Crystal, Symmetry, System, Method, Remark, Result, experiment
Ge3N4, I-43d, "neutral F interstitial, 28-atom cell, Ge-rich", PBE+D3(BJ), doubtful: it includes the strain energy of another functional's geometry, formation energy E_f 1.4 eV, -
germanium(IV) oxide (GeO2), P6_3/mmc, -, GGA-PBE, -, calculated VBM–CBM gap 2.2 eV, "GeO2 (rutile, P42/mnm): band gap = 4.68 eV (10 K, optical absorption)"
HfSnS2Se2, Cm, -, GGA-PBEsol, doubtful: it includes the strain energy of another functional's geometry, formation energy per atom -0.9 eV per atom, -
D023-ZrGa3(1 0 0) slab, I4/mmm, 10.0 Å film, GGA-PBE, -, ⟨dNN⟩ 2.752 Å; film thickness measured between the outermost atomic centers 8.480 Å; shortest interatomic contact 2.609 Å, -
NiCu, -, "slab cut parallel to the (11-20) plane, about 7 Å thick ({110} on the underlying cubic axes)", r²SCAN, -, density of states within about 0.2 eV of the Fermi energy 0.751 states/eV per atom; spin polarization near EF -60.18 %; largest local magnetic moment (spin contribution) 0.687 μ_B, -
Ni2AlAs(0 1 0) slab, Pmc2_1, 11.1 Å film, GGA-PBE, -, E_vac − EF 4.7 eV, -
Mg3As2, P42/nmc, "neutral As vacancy (site 2 of 3), 40-atom cell, Mg-rich", rSCAN, doubtful: it includes the strain energy of another functional's geometry, formation energy E_f 1.8 eV, -
Ge3Si(10-10) slab, P6_3mc, "10.3 Å film, hydrogen-capped", GGA-PBEsol, -, calculated VBM–CBM gap 0.7 eV, -
AlInPAs, Pm, -, PW91, doubtful: it includes the strain energy of another functional's geometry, mixing energy relative to In2PAs and Al2PAs in the R3m structure 14.55 meV atom⁻¹, -
K2TaSbO6, Fm-3m, "substitutional N on the O site, 1 in 24", DFT-LDA, doubtful: it includes the strain energy of another functional's geometry, substitution energy E_sub 4.9 eV, -
lanthanum orthotantalate (LaTaO4), Cmc2_1, "neutral H interstitial, 24-atom cell, from the pure elements", MACE-MPA-0+D3(BJ) (machine-learned potential), -, formation energy E_f 0.7 eV, -
δ′-Ti2N, I41/amd, -, rev-vdW-DF2, -, calculated VBM–CBM gap 0.0 eV, -